## Ag3Sb (Pmm2), +0.5% isotropic strain within the (001) plane
GGA-PBEsol results
volume: 18.9 Å³ per atom
observed: unstrained Ag3Sb (Pmm2): volume = 18.93 Å³/atom (diffraction)

## HgSnSeTe (Pmm2), -1% uniaxial strain parallel to [001]
SCAN results
volume: 28.3 Å³ per atom

## Al5GaP3As3 (P3m1), -2% isotropic strain within the (0001) plane
PET-OMat-S (machine-learned potential) results
volume: 21.5 Å³ per atom

## MoWTi2C4 (C2/m), +2% isotropic strain within the (001) plane
r²SCAN results
volume: 10.5 Å³ per atom

## Ti3TaSi4 (Pmmm), +3% uniaxial strain parallel to [100]
GGA-PBEsol results
volume: 14.6 Å³ per atom

## Ta2Nb3As5 (R-3m)
PET-OMAD-S (machine-learned potential) results
volume: 17.9 Å³ per atom

## GaPdLiCl6 (P-31c)
GGA-PBEsol results
volume: 19.5 Å³ per atom

## Al5BN6 (P3m1), at p = 7.5 GPa
r²SCAN results
volume: 9.4 Å³ per atom

## Ge3Si3N8 (C2), +1.5% biaxial strain in the (010) plane
MACE-MPA-0 (machine-learned potential) results
volume: 10.9 Å³ per atom

## AlB2-type CaGa2 (P6/mmm)
GGA-PBE results
volume: 23.1 Å³ per atom

## GdAlO3 (R-3c), +2% uniaxial strain along [1-100]
MACE-MPA-0+D3(BJ) (machine-learned potential) results
volume: 10.4 Å³ per atom
observed: unstrained GdAlO3 (Pnma): volume = 10.38 Å³/atom (295 K, diffraction)

## VTaO5 (Cmmm)
CHGNet 0.3.0 (machine-learned potential) results
volume: 17.8 Å³ per atom
observed: VTaO5 (Pnma): volume = 16.19 Å³/atom (diffraction)

## CdMg3S4 (Amm2)
PW91 results
volume: 25.4 Å³ per atom

## In2Si2O7 (C2/m), +1.5% biaxial strain in the (100) plane
DFT-LDA results
volume: 11.9 Å³ per atom
observed: unstrained In2Si2O7 (C2/m): volume = 11.89 Å³/atom (300 K, diffraction)

## 4H-SiC (P6_3mc)
vdW-DF-C09 results
volume: 10.6 Å³ per atom
observed: SiC (R3m): volume = 10.33 Å³/atom (diffraction)

## SnSi4C5 (R3m), +4.5% isotropic strain within the (0001) plane
MACE-MPA-0+D3(BJ) (machine-learned potential) results
volume: 12.3 Å³ per atom

## TiZrO4 (I4_1/a)
GGA-PBEsol results
volume: 10.6 Å³ per atom

## Pb2Pd (I4/mcm), +1.5% isotropic strain within the (001) plane
r²SCAN results
volume: 24.1 Å³ per atom
observed: unstrained Pb2Pd (I4/mcm): volume = 22.95 Å³/atom (diffraction)

## SnTiBa2O6 (P4/mmm), -1.5% isotropic strain within the (001) plane
CHGNet 0.3.0 (machine-learned potential) results
volume: 13.7 Å³ per atom

## rutile TiO2 (P42/mnm), at 7.5 GPa
GGA-PBEsol results
volume: 10.1 Å³ per atom
observed: TiO2 (P42/mnm) at ambient pressure: volume = 10.40 Å³/atom (diffraction)

## GaInSe2 (R3m)
PBE+D3(BJ) results
volume: 26.7 Å³ per atom

## PbScY (I4/mmm), -2.25% isotropic strain within the (001) plane
GGA-PBE results
volume: 26.6 Å³ per atom

## NbTaSiGe (Pmm2), at p = 3 GPa
CHGNet 0.3.0 (machine-learned potential) results
remark: doubtful: it relaxed to a cell whose proportions differ from the given one's by over 8%
volume: 16.5 Å³ per atom

## Sn3TeSSe4 (Cm)
vdW-DF-cx results
volume: 26.8 Å³ per atom